Computed values

Calculations on rhombohedral LaGaO3 in R-3c (+0.75% biaxial strain in the (0001) plane) with PET-OMAD-S (machine-learned potential) (remark: without LO-TO splitting) yield an ω_max(Γ) of 646 cm⁻¹.
Calculations on 4H-SiC (under biaxial strain of +1.5% in the (0001) plane) with r²SCAN yield a computed band gap of 2.61 eV. As measured, unstrained SiC (4H polytype, P63mc) has a band gap of 3.26 eV.
With MACE-MPA-0 (machine-learned potential), we obtain for WSeO6 in P4/mmm a volume per atom of 13.6 A^3/atom.
Calculations on AlSc2YN4 in Cm (under biaxial strain of +2% in the (001) plane) with SevenNet-l3i5 (machine-learned potential) yield an energy relative to the unstrained structure of 9.740 meV atom⁻¹ and an average in-plane stress (σxx + σyy)/2 (tensile > 0) of 6.248 GPa.
Calculations on ordered AlP0.5As0.5 in P-4m2 (uniaxial strain ε = +2% along [110]) with PBEsol yield an energy relative to the unstrained structure of 2.100 meV atom⁻¹ and a tension-positive uniaxial stress of 1.619 GPa.
Calculations on Sn4InPdY2 in P4/mmm with PBEsol yield a density ρ of 7.959 g cm⁻³, an average distance from each atom to its closest neighbor of 3.108 angstrom, an a-axis lattice constant of 4.594 angstrom, a unit-cell parameter c of 8.639 angstrom and an average distance from the In site to its 12 nearest neighbors of 3.247 angstrom.
With RPBE, we obtain for a nanosheet of InTe an ionisation energy of 4.91 eV.
With r²SCAN, we obtain for MgSnSi2O6 in C2/c an average distance from the Mg site to its 4 nearest neighbors of 1.951 angstrom.